Task: estimate the DFT-r2SCAN result for rhombohedral Na₂Hf₃Cl₈ [#160] ((112̄0) plane strained biaxially by +1.5%).
Answer: ΔE vs. the undeformed cell 1.870 meV/atom and average of the two in-plane principal stresses (tension taken as positive) 1.032 GPa

Task: estimate the DFT (LDA) result for rhombohedral TiMg [#166].
Answer: formation energy 0.20 eV per atom

Q: What does PBE0@PBE give for orthorhombic Sn₃GeO₈ [#47]?
A: The calculated band gap is 2.88 eV.

Q: What does DFT (LDA) give for trigonal In₂AlBi₃ [#156]?
A: The single-crystal elastic constant C33 is 75.93 GPa, the single-crystal elastic constant C44 is 17.49 GPa, the Poisson's ratio (Hill) is 0.300, the longitudinal sound speed in the polycrystalline material is 3.096 km s⁻¹, the polycrystalline transverse sound velocity is 1.656 km s⁻¹ and the elastic-constant Debye temperature T_D is 168.9 K.

Q: What does DFT (LDA) give for trigonal CaMg₂Sb₂ [#164] ((101̄0) plane strained biaxially by +1.2%)?
A: The V/N is 27.4 Å3/atom.
Experiment gives unstrained CaMg2Sb2 (P-3m1) a volume of 28.51 Å³/atom (diffraction).

Task: estimate the DFT-r2SCAN result for a two-dimensional structure of iron dibromide.
Answer: density of electronic states g(E) within roughly 0.2 eV on either side of the Fermi level 0.873 states/eV per atom, spin polarization near the Fermi level -100 % and highest spin magnetic moment among all atomic sites 3.584 μB

Task: estimate the DFT-PBE result for Mn5O8 [C2/m] (-3.6% uniaxial strain along [010]).
Answer: highest spin magnetic moment among all atomic sites 4.288 μB
Experimentally, unstrained Mn5O8 (C2/m) has an ordered moment of 3.8 μB (for Mn, 9 K, neutron powder diffraction).

Task: estimate the DFT (LDA) result for cubic MnCoAgSn [#216].
Answer: magnetization M 0.97 μB/atom

Task: estimate the HSE06@PBE result for trigonal Zn₆S₃SeTe₂ [#156] ((0001) plane strained biaxially by +0.8%).
Answer: calculated band gap 1.27 eV

Task: estimate the DFT-PBE result for orthorhombic tantalum(V) oxide [#65] (under +1.5% shear between [010] and [100]) (remark: doubtful).
Answer: harmonic average of the effective mass of holes over crystal directions 2.006 m_0

Q: What does DFT (LDA) give for orthorhombic WMoN₂ [#25] (+0.75% [100] uniaxial strain)?
A: The V/N is 9.9 Å3/atom.

Task: estimate the PET-OMat-S (machine-learned potential) result for rhombohedral TaCuAl₁₀ [#148].
Answer: isotropic shear modulus μ (Hill approximation) 32.12 GPa, aggregate Young's modulus Y (VRH) 86.25 GPa, single-crystal elastic constant C11 130.9 GPa, single-crystal elastic constant C12 71.25 GPa, single-crystal elastic constant C13 61.67 GPa and single-crystal elastic constant C33 176.7 GPa

Q: What does DFT-PBE give for HfMoO4F2 [Pmmm] (at 2 GPa)?
A: The volumetric mass density is 5.010 g/cm^3 and the average nearest-neighbor distance ⟨d_NN⟩ is 1.920 Å.

Q: What does PBE+D3(BJ) give for trigonal InGaAl₂Se₆ [#164] ((101̄0) plane strained biaxially by -1.5%)?
A: The V/N is 23.2 Å3/atom.

Task: estimate the DFT-PBEsol result for NaZn2 [P6/mmm].
Answer: min. optical phonon freq. at Γ (imag. as negative) 71.94 cm^-1

Q: What does DFT-r2SCAN give for HgBe3S3Se [P3m1]?
A: The V/N is 17.6 Å3/atom.

Q: What does DFT-PBE give for cubic perovskite barium titanium oxide?
A: The a-axis lattice constant is 4.029 Å, the volumetric mass density is 5.919 g/cm^3, the average nearest-neighbor distance ⟨d_NN⟩ is 2.182 Å, the distance from oxygen to the closest atom in its first coordination shell is 2.015 Å and the first-shell O bond distance (max.) is 2.015 Å.
Experiment gives it a = 4.009 Å (cubic, phase above 120 C) and a density of 6 g/cm³ (cubic perovskite, approximate).

Q: What does DFT-r2SCAN give for hexagonal WRu [#187]?
A: The min. optical phonon freq. at Γ (imag. as negative) is 115.6 cm^-1.

Task: estimate the DFT-r2SCAN result for monoclinic SiSn [#6] (remark: doubtful).
Answer: density of electronic states g(E) within roughly 0.2 eV on either side of the Fermi level 0.040 states/eV per atom

Task: estimate the r2SCANh result for orthorhombic W₂MoSi₆ [#21] ((100) plane strained biaxially by +2.4%).
Answer: calculated smallest direct gap 1.087 eV

Q: What does DFT-PBEsol give for orthorhombic WTi₂VO₈ [#21] (under uniaxial strain of +3.6% in the [010] direction, other dimensions fixed)?
A: The density of electronic states g(E) within roughly 0.4 eV on either side of the Fermi level is 0.541 states/eV per atom, the spin polarization near the Fermi level is 52.83 %, the highest spin magnetic moment among all atomic sites is 1.723 μB, the ΔE vs. the undeformed cell is 3.276 meV/atom and the uniaxial stress (+ tensile, − compressive) is 3.226 GPa.

Task: estimate the DFT-r2SCAN result for tetragonal MgZnO₂ [#115].
Answer: calculated band gap 2.51 eV
As measured, Mg0.5Zn0.5O (alloy) has a band gap of 4.5 eV (film).

Q: What does DFT-PBEsol give for orthorhombic LaAg₂ [#74]?
A: The density of electronic states g(E) within roughly 0.2 eV on either side of the Fermi level is 0.820 states/eV per atom.

Task: estimate the SCAN result for anatase-type zirconium oxide.
Answer: calculated smallest direct gap 4.697 eV
As measured, ZrO2 (monoclinic, P21/c) has a smallest direct gap of 5.3 eV (electron energy loss spectroscopy).